Calculated properties

When rhombohedral Ge7Pb3 [R3m, No. 160] is calculated with SCAN, the DOS within ~0.2 eV of E_F is 0.145 states/eV per atom. When face-centered cubic elemental silver is calculated with DFT-PBEsol, the C44 is 53.18 GPa. Experimentally, it has a C44 of 45.5 GPa (fcc, single crystal). We ran DFT-PBE on LaHf2Zr [Pmm2] and found that its polycrystalline transverse sound velocity is 1.680 km/s and its Debye temperature Θ_D from the average sound velocity is 189.1 K. When monoclinic CuSe2Y [P21/c, No. 14] (-3% (100) biaxial strain) is calculated with DFT-PBEsol, the unit-cell edge length a is 6.672 angstrom, the unit-cell parameter b is 7.008 angstrom, the lattice parameter c is 6.768 angstrom, the mass density is 6.548 g/cm3, the average distance from each atom to its closest neighbor is 2.499 angstrom and the min. Se–1NN distance is 2.393 angstrom. Measurements on unstrained CuSe2Y (trigonal, P-3) find a density of 5.57 g/cm³ (X-ray). When cubic Cr2FeTe4 [Fd-3m, No. 227] is calculated with MACE-MPA-0 (machine-learned potential), the longitudinal acoustic velocity (polycrystalline average) is 3.312 km/s, the polycrystalline transverse sound velocity is 1.747 km/s and the Debye temperature Θ_D from the average sound velocity is 196.4 K. Experimentally, Cr2FeTe4 (C2/m) has a Debye temperature of 199 K (single crystal, calorimetric, T^3 term of the heat capacity). When a sheet of HfSn3Se8 (-1% biaxial strain in its plane) is calculated with DFT-PBEsol (remark: doubtful), the DOS within ~0.2 eV of E_F is 0.100 states/eV per atom. When Ca2Y2CP2 [P-6m2] is calculated with AM05 (remark: doubtful), the DOS within ~0.2 eV of E_F is 0.129 states/eV per atom. When cubic CoCs2O3Rb [P213, No. 198] is calculated with DFT-r2SCAN, the total magnetic moment per atom is 0.57 Bohr magnetons per atom. We ran PET-OMat-S (machine-learned potential) on trigonal ordered Mg0.75Hg0.25S [P3m1, No. 156] and found that its bulk modulus is 54 GPa. We ran DFT (LDA) on monoclinic Mo2S4Se2W [Cm, No. 8] (-1.5% strain applied along the [010] axis) and found that its calculated direct gap E_g,dir is 1.476 eV. We ran MACE-MPA-0 (machine-learned potential) on orthorhombic C2V3 [Pnma, No. 62] (remark: without LO-TO splitting) and found that its ω_max(Γ) is 569 cm⁻¹. We ran PBE+D4 on MgCdZn2O4 [Cm] (-1% biaxial strain in the (001) plane) and found that its hole effective mass m_h* harmonically averaged over directions is 0.537 m_e. When tetragonal ordered Zr0.75Ti0.25N [P4/mmm, No. 123] (ε_biax = +1.5% in the (001) plane, all other strains zero) is calculated with LDA (VWN), the DOS within ~0.2 eV of E_F is 0.390 states/eV per atom. When monoclinic CClLaN2 [P21/m, No. 11] (+4.5% (001) biaxial strain) is calculated with DFT-PBEsol, the maximum distance from La to its first-shell neighbors is 2.729 angstrom and the relative change in the (001) interplanar spacing is -3.376 %. When monoclinic AgBiIN [Pm, No. 6] (P = 1.5 GPa) is calculated with PET-OMat-S (machine-learned potential), the atomic volume is 24.3 Å³/atom. When monoclinic O8SiZr3 [P2/m, No. 10] is calculated with rigid-ion Morse (force field), the atomic volume is 11.7 Å³/atom.